Calculated properties

Formula & Space group & System & Functional & Calculated VBM–CBM gap [eV] & experiment \\
\hline
IrScBaO$_6$ & No. 149 & (11$\bar{2}$0) surface, 5.3 Å slab & DFT-PBEsol & 0.72 & - \\
AgYOSe & No. 166 & (11$\bar{2}$0) surface, 9.9 Å slab & hybrid DFT (HSE06) & 1.87 & - \\
La4Pt2Pd2As3P & Imm2 & - & hybrid DFT (HSE06) & 0.00 & - \\
CuFe$_2$Ti$_3$ & No. 123 & - & MS2 & 0.00 & - \\
AlB2-type TaB$_2$ & - & (10$\bar{1}$1) surface, 4.1 Å slab & DFT (r2SCAN) & 0.00 & bulk TaB2 (P6/mmm): band gap 0 eV (metallic, no gap) \\
CuSr$_2$Ba & No. 166 & (11$\bar{2}$0) surface, 10.9 Å slab & hybrid DFT (HSE06) & 0.00 & - \\
Mo$_5$B$_2$As & No. 140 & - & hybrid DFT (HSE06) & 0.00 & - \\
KGeO$_6$I & No. 149 & (11$\bar{2}$0) surface, 10.1 Å slab & hybrid DFT (HSE06) & 2.91 & - \\
Mo$_5$Ta$_2$ & No. 166 & (10$\bar{1}$1) surface, 7.6 Å slab & HSE12s & 0.00 & - \\
ordered YNiAl$_{1.5}$Ga$_{0.5}$ & No. 8 & - & hybrid DFT (HSE06) & 0.00 & - \\
CoSe2 & Fd-3m & - & DFT (r2SCAN) & 0.00 & CoSe2 (Pa-3): band gap 0 eV (a metal, no gap) \\
CuPd$_2$Sc$_3$ & No. 164 & - & HSE12 & 0.00 & - \\